DFT results

LDA gives InPt2Ti (No. 225) a volume of 15.9 Å³ per atom.

GGA-PBEsol predicts that MgCdHgSe3 (Cm) has a ΔHf of -0.66 eV/atom.

r²SCAN predicts that Pb3S4Sn (No. 12) (+1.5% biaxial strain in the (001) plane) has an E(ε) − E(0) of 3.939 meV per atom and an average in-plane normal stress (+ tensile, − compressive) of 1.587 GPa.

PET-MAD-S 1.6+D3(BJ) (machine-learned potential) predicts that CaMgSi (No. 216) has a volume of 25.1 Å³ per atom. As measured, CaMgSi (Pnma) has a volume of 22.68 Å³/atom (100 K, diffraction).

PET-OMAD-S+D3(BJ) (machine-learned potential) gives AsBiS3 (No. 31) a largest normal-mode wavenumber at the simulation cell's Brillouin-zone center of 341.9 cm⁻¹.

rVV10 predicts that Cl6NO2Pd (No. 65) (at 1.5 GPa) has a calculated band gap Eg of 0.00 eV.

BEEF-vdW predicts that La2PtRu3 (No. 166) has a density of electronic states g(E) within roughly 0.2 eV on either side of the Fermi level of 0.781 states/eV per atom.

LDA predicts that Ba2BrN (No. 166) has a ΔHf of -1.79 eV/atom.

MN15-L predicts that Cd4SSe2Te (R3m) has a calculated min. direct gap of 0.394 eV.

TM predicts that RuSi2Ti2 (No. 71) (-0.8% biaxial strain in the (001) plane) has a density of electronic states g(E) within roughly 0.2 eV on either side of the Fermi level of 0.625 states/eV per atom, an E(ε) − E(0) of 2.942 meV per atom and an average in-plane normal stress (+ tensile, − compressive) of -3.811 GPa.

r²SCAN+SOC gives Al4GeLa2SiZn2 (No. 38) a density of electronic states g(E) within roughly 0.4 eV on either side of the Fermi level of 0.430 states/eV per atom.

r²SCAN+SOC gives As2B3In2Sb3 (No. 44) (remark: doubtful: it includes the strain energy of another functional's geometry) a ΔHf of 0.27 eV/atom.

mBEEF gives Sr2Au2InAg (P1) (remark: doubtful: it includes the strain energy of another functional's geometry) a ΔE_mix vs. C2/m SrAuAg and C2/m SrAuIn of 16.17 meV per atom.

r²SCAN predicts that LiPRuZr (No. 216) has a volume of 14.1 Å³ per atom.

HISS gives Al6CoSi2 (No. 189) a density of electronic states g(E) within roughly 0.2 eV on either side of the Fermi level of 0.145 states/eV per atom.

GGA-PBEsol predicts that CuRuZr4 (No. 65) (-0.5% biaxial strain in the (100) plane) has a density of electronic states g(E) within roughly 0.2 eV on either side of the Fermi level of 0.628 states/eV per atom, an E(ε) − E(0) of 0.572 meV per atom and an average in-plane normal stress (+ tensile, − compressive) of -0.993 GPa.

GGA-PBEsol predicts that Rb2CaSnO4 (P2/m) has a bulk modulus of 82 GPa.

LAK gives Al3NPAs (Imm2) (remark: doubtful) a direction-averaged hole mass mh (harmonic mean) of 0.441 m_e.

HSE predicts that Sr2RuAlO6 (Fm-3m) (+1.5% biaxial strain in the (001) plane) (remark: not the ground state) has a lowest zone-center optical phonon frequency (negative if imaginary) of -34.15 cm⁻¹.

TPSSh predicts that Au2B2SSeTe2 (No. 5) has a calculated min. direct gap of 1.194 eV.

LDA predicts that AgCuZnSiTe4 (I-4) has a direction-averaged hole mass mh (harmonic mean) of 0.152 m_e.

PET-OMAD-S (machine-learned potential) gives CdPb3S2Se2 (No. 25) a volume of 25.5 Å³ per atom.

SCAN gives Ti5In (P2/m) a calculated band gap Eg of 0.00 eV.

GGA-PBEsol gives GePbZr4 (No. 74) a density of electronic states g(E) within roughly 0.4 eV on either side of the Fermi level of 0.752 states/eV per atom.

PET-OMat-S (machine-learned potential) gives As2GdLi3 (No. 164) (remark: without LO-TO splitting) a maximum zone-center phonon frequency (no LO-TO splitting) of 432 cm⁻¹.

r²SCAN gives Co2PdPt (No. 65) an a-axis lattice constant of 5.326 Å, a b lattice parameter of 7.469 Å, a lattice parameter c of 2.663 Å, a density ρ of 13.15 g/cc, an average nearest-neighbor distance of 2.652 Å and an average distance from Co to its 12 nearest neighbors of 2.655 Å.

SevenNet-l3i5 (machine-learned potential) gives Mg2RuPtCu4 (I4/mmm) a bulk modulus of 131 GPa.

r²SCAN gives MgZn4 (No. 87) a density ρ of 6.146 g/cc, an average nearest-neighbor distance of 2.672 Å, an a-axis lattice constant of 6.177 Å, a lattice parameter c of 4.048 Å and a ⟨dNN⟩ (Zn site, 12-fold coordination) of 2.794 Å.

HSE gives Rh3Ni2 (C2/m) a calculated band gap Eg of 0.00 eV.

WC predicts that half-Heusler PtSbSc has a calculated band gap Eg of 0.64 eV.

DD-RSH-CAM gives KAuF4 (I4/mcm) a calculated band gap Eg of 9.14 eV.

PBEsol+U gives CaMo2O8Pb (No. 82) an electron effective mass m* of 2.02 m_e.